hybrid DFT (HSE06) gives FeSi-type RuGe a theoretical minimum vertical gap between the valence and conduction bands of 0.70 eV and a theoretical band gap in the presence of spin-orbit coupling of 0.52 eV. Experiment gives it a band gap of 0.15 eV (B20 cubic, ceramic, electrical resistivity). PBEsol+DMFT at 600 K gives triclinic BaV₈O₁₆ (P-1) a percentage of magnetic-ion-derived states at the poorer edge of the DMFT gap Eg, reported as 0 if Eg is zero or set by a wide band of 77 %. DFT (r2SCAN) gives the (021) face of monoclinic Ti₃SnO₈ (P2) a surface energy γ of 1.3 J m-2. r2SCAN+rVV10 gives monoclinic SrLaZnRuO₆ (Pc) a cell volume per atom of 12 A^3/atom. DFT (r2SCAN) predicts that Heusler Pd₂TiAl (Fm-3m) has a cell volume per atom of 15 A^3/atom. DFT (r2SCAN) predicts that the (01-1) face of triclinic Ti₁₅VO₂₄ (P1) has a surface energy γ of 1.4 J m-2. DFT (r2SCAN) predicts that tetragonal SmCr₄Al₈ (I4/mmm) (remark: 4f moments left out) has a net magnetic moment μ of 0.0 Bohr magnetons per atom. r2SCAN+U gives trigonal BaSrFe₄O₈ (P-31m) a heat of formation of -2.2 eV/atom. DFT (r2SCAN) gives orthorhombic K₂MnS₂ (Ibam) a bulk elastic modulus of 28 GPa. AFQMC on cohesion (against r2SCAN) predicts that RbSrCl3 (Pm-3m) has an AFQMC correction to the cohesive energy of 0.03 eV/atom. r2SCAN+rVV10 gives Bi2Sn3Te6 (R-3m) a density of 7.00 g/cm^3, a formation energy with respect to competing phases of 3 meV atom⁻¹ and an E_coh of 3.05 eV/atom. derived from the Wannier-Mott model (on r2SCAN's masses and permittivity) and from G₀W₀@r2SCAN predicts that Li2B2Se5 (C2/c) has a S1 exciton binding energy normalized to the lowest direct G₀W₀ bandgap of 4.7 %.